DFT results

β-manganese(IV) oxide; PBE+U; formation enthalpy: -1.68 eV per atom; vs expt.: formation enthalpy -520 kJ/mol (298 K, Kubaschewski thermochemical tables)